First-principles data

When Li2Si2O5 (Ccc2) is measured, the volume is 11.23 Å³/atom (293 K, diffraction). r2SCAN predicts that orthorhombic Li2Si2O5 (Ccc2, No. 37) has a V/N of 11.3 Å3/atom.

PBEsol predicts that tetragonal HfAg (P4/nmm, No. 129) has a V/N of 18.8 Å3/atom.

HSE06 gives K2Dy4Cu4S9 (C2/m) (remark: 4f levels left out) a calculated min. direct gap of 1.99 eV.

r2SCAN gives monoclinic Ca2PbMoO6 (P21, No. 4) a formation energy of -2.49 eV atom⁻¹.

PBEsol predicts that monoclinic Li2CaSiO4 (Cm, No. 8) has a formation energy of -2.74 eV atom⁻¹.

r2SCAN predicts that trigonal CsCd5Tl4 (P-3m1, No. 164) has a net spin moment of 0.00 μB per atom.

r2SCAN predicts that cubic Sc2MgRu (Fm-3m, No. 225) has a formation energy of -0.30 eV atom⁻¹.

r2SCAN predicts that hexagonal SrGaSi (P63/mmc, No. 194) has a calculated electronic band gap of 0.00 eV.

r2SCAN predicts that tetragonal SrAg4Cd2 (I4/mmm, No. 139) has a formation energy of -0.21 eV atom⁻¹.

PBEsol predicts that La5YIn2 (I4/mmm) has a net spin moment of 0.00 μB per atom.

r2SCAN gives double perovskite Sr2CaUO6 a lattice thermal conductivity anisotropy κ_max/κ_min at 300 K (r2SCAN) of 1.2, a lattice thermal conductivity along the least conductive direction at 300 K (r2SCAN) of 2.73 W/mK, a mean fractional phonon linewidth ⟨Γ/ω⟩ at T = 300 K from r²SCAN of 3.4 %, a lattice contribution to the thermal conductivity at 300 K, maximized over direction (Boltzmann equation, r2SCAN functional) of 3.29 W/mK, a Λ_50 at 300 K (phonon BTE, r2SCAN) of 39.3 nm and an isotope-pure κ_ph at T = 300 K, averaged over directions (BTE, r2SCAN) of 2.98 W/mK.

isotropic Eliashberg theory in r²SCAN predicts that rhombohedral Cs4Au7Sn2 (R-3m, No. 166) has a superconducting critical temperature T_c from the isotropic Eliashberg equations of 0.3 K.

HSE06, on the structure from r²SCAN, of the electrons alone, at long wavelengths predicts that SnRe2O9 (C2/c) has a n (HSE06) of 1.745 and a birefringence at the HSE06 level of 0.044.

PBEsol predicts that tetragonal YMgSn (I4/mmm, No. 139) has a bulk resistivity at room temperature of 22.3 μΩ-cm.

PBEsol gives LiRhH3 (Pm-3m) a formation energy of -0.37 eV atom⁻¹.

HSE06 with spin-orbit coupling gives orthorhombic Cu3VO4 (Pmn21, No. 31) a HSE06 direct–fundamental gap difference including SOC of 0.05 eV and a spin–orbit lowering of the HSE06 gap E_g of 0.01 eV.

r²SCAN+rVV10, from the Fermi surface gives hexagonal Ca2PtGe3 (P6/mmm, No. 191) a mean plasma frequency of 3.21 eV.

linear response in PBEsol predicts that α-ThSi2-type LaSi2 has a dimensionless e-ph coupling constant of 0.55.

In the lab, CaAgSb (Pnma) shows a volume of 24.75 Å³/atom (diffraction). r²SCAN, at 300 K with vibrations predicts that CaAgSb (P63mc) has an equilibrium volume at 300 K (r2SCAN + phonons) of 25.54 Å3/atom.

HSE06 predicts that trigonal KSnGeH (P3m1, No. 156) has a calculated min. direct gap of 0.98 eV, a ρ of 3.75 g/cm^3 and an energy above the lowest-energy combination of other phases of 3 meV/atom.

r2SCAN predicts that Pt3CdIn2 (P6/mmm) has a calculated electronic band gap of 0.00 eV.

r2SCAN predicts that Al2B3O6N (P63mc) has a calculated electronic band gap of 7.45 eV.

HSE06 gives tetragonal PbTe2 (I4/mcm, No. 140) a calculated electronic band gap of 0.00 eV.

vdW-DF3-opt2 gives triclinic AgIBr (P-1, No. 2) a ρ of 5.74 g/cm^3 and a density of states at the Fermi energy of 0.592 per eV per atom.